With HISS, we obtain for the (100) surface of Ba2UCuO6 (I4/m) (5.7 Å film) (remark: doubtful: the result may have an error that comes from the set-up or the analysis) a max. atomic spin moment ms of 0.671 μ_B.
Calculations on a molybdenum-on-tantalum substitution (Mo(Ta)) in Ta2O5 (Cmmm, #65) (8.33% Mo-doped) with r²SCAN (remark: doubtful) yield a max. atomic spin moment ms of 0.574 μ_B.
With r²SCAN, we obtain for a nitrogen-on-oxygen substitution (N(O)) (3-fold site) in CaH12O6Cl2 (P321, #150) (1 of 12 replaced) (remark: doubtful: the result may have an error that comes from the set-up or the analysis) a max. atomic spin moment ms of 0.318 μ_B.
With r²SCAN, we obtain for a 2D sheet of VSn2PtS8 (Cm, #8) (2 layers thick) a max. atomic spin moment ms of 1.162 μ_B.
With MS1, we obtain for InCrS3 (Cmc21, #36) a max. atomic spin moment ms of 2.964 μ_B.
When KCrS2 (R-3m) is measured, the ordered moment is 3.04 μB (for Cr, powder neutron diffraction). With SCAN, we obtain for KCrS2 (P-3m1) a max. atomic spin moment ms of 3.016 μ_B.
Calculations on the (100) surface of MnNiCu2 (I-4m2) (5.4 Å film) with GGA-PBEsol yield a max. atomic spin moment ms of 3.889 μ_B.
Calculations on a neutral missing fluorine atom (v(F)) in CsHgBiF6 (P312, #149) (cell size N_atoms = 27) with HSE (remark: doubtful: the result may have an error that comes from the set-up or the analysis) yield a max. atomic spin moment ms of 0.244 μ_B.
With r2SCAN+D3(BJ), we obtain for a 2D sheet of orthorhombic CuGeO3 (2 layers thick) (remark: not the ground state) a max. atomic spin moment ms of 0.673 μ_B.
Calculations on a (110) film of HfTi2Se (about 10 Å thick (on the ordered crystal's own axes), with Mn for the outermost Ti) with HSE (remark: doubtful) yield a max. atomic spin moment ms of 4.077 μ_B.
With PBEsol+SOC, we obtain for the (001) surface of TlMnCl3 (Pnma) (7.2 Å film) a max. atomic spin moment ms of 4.443 μ_B and a largest single-atom μ_orb (magnitude) of 0.003 μ_B.
Calculations on Cr substituting for Nb in 2H-NbSe2 (P63/mmc) (1 in 8) with r2SCAN+rVV10 yield a max. atomic spin moment ms of 2.711 μ_B.
Calculations on CsRbMnI6 (F-43m, #216) with PBEsol+U+SOC yield a max. atomic spin moment ms of 4.172 μ_B and a largest single-atom μ_orb (magnitude) of 0.050 μ_B.
Calculations on the (100) surface plane of BaCoTe2O8 (C2/m, #12) (12.7 Å slab) with GGA-PBEsol yield a max. atomic spin moment ms of 2.420 μ_B.
With HSE, we obtain for a film with its surfaces parallel to the (110) planes of Fe5O8 (t ≈ 10 Å, outermost O atoms replaced with S) a max. atomic spin moment ms of 4.051 μ_B.
With GGA-PBEsol, we obtain for PuOBr (P4/nmm) a max. atomic spin moment ms of 4.271 μ_B.
Calculations on BaCuCrTe3 (P21/m, #11) with GGA-PBEsol yield a max. atomic spin moment ms of 3.066 μ_B.
With HSE, we obtain for the (001) surface plane of NiSbO2 (C2221, #20) (9.8 Å slab) a max. atomic spin moment ms of 1.054 μ_B.
In experiments on La2MnNiO6 (double perovskite), the ordered moment is 3 μB (ceramic, for Mn, neutron diffraction). Calculations on rhombohedral La2MnNiO6 (R-3, #148) with r2SCAN+rVV10 yield a max. atomic spin moment ms of 2.762 μ_B.
Experiment gives Fe3S4 (Fd-3m) an ordered moment of 3 μB (for Fe, 10 K, neutron powder diffraction). With HSE, we obtain for Fe3S4 (C2/m, #12) a max. atomic spin moment ms of 1.832 μ_B.
Calculations on TiVO3 (R3c, #161) with LDA (remark: not the ground state) yield a max. atomic spin moment ms of 1.559 μ_B.
With r2SCAN+rVV10, we obtain for BaLaNiRuO6 (I-4, #82) a max. atomic spin moment ms of 1.773 μ_B.
With r2SCAN+rVV10, we obtain for Ba3Fe2O5Br2 (I213, #199) (remark: not the ground state) a max. atomic spin moment ms of 3.796 μ_B.
Calculations on Mo substituting for Ag in AgC2N3 (Pnma) (1 in 8) with r2SCAN+rVV10 (remark: doubtful: differences from other cells or methods may come from unequal k-meshes, smearings or other settings) yield a max. atomic spin moment ms of 2.490 μ_B.
With r²SCAN, we obtain for RbCrCl3 (C2/c, #15) (remark: not the ground state) a max. atomic spin moment ms of 3.578 μ_B.
Calculations on MnNiSe2 (P-3m1) with HSE (remark: doubtful) yield a max. atomic spin moment ms of 4.434 μ_B.
With HSE, we obtain for a tellurium-on-iodine substitution (Te(I)) (site 1 of 3) in ordered Cs0.2Rb0.8I (Immm, #71) (1 of 15 replaced) (remark: doubtful: two programs disagree under PBEsol) a max. atomic spin moment ms of 0.811 μ_B.
Calculations on an arsenic-on-selenium substitution (As(Se)) in NaHSe (Ama2, #40) (1 of 16 replaced) with r²SCAN (remark: doubtful: the result may have an error that comes from the set-up or the analysis) yield a max. atomic spin moment ms of 0.095 μ_B.
Calculations on the (10-10) surface plane of Rb2PuCl6 (P-3m1, #164) (12.5 Å slab) with PBEsol+U yield a max. atomic spin moment ms of 3.991 μ_B.
Calculations on FeNbO4 (C2/m, #12) with HLE16 (remark: not the ground state) yield a max. atomic spin moment ms of 4.025 μ_B.
Calculations on a neutral missing zinc atom (v(Zn)) (site 1 of 3) in CaZn3F8 (Cm, #8) (cell size N_atoms = 36) with r²SCAN yield a max. atomic spin moment ms of 0.140 μ_B.
With r²SCAN, we obtain for Ag2ZnCoTeO6 (C2, #5) a max. atomic spin moment ms of 2.671 μ_B, a median of the optical transition energies of 6.901 eV and a mixing enthalpy with respect to C2/m Ag2Zn2TeO6 and C2/m Ag2Co2TeO6 of -0.144 meV atom⁻¹.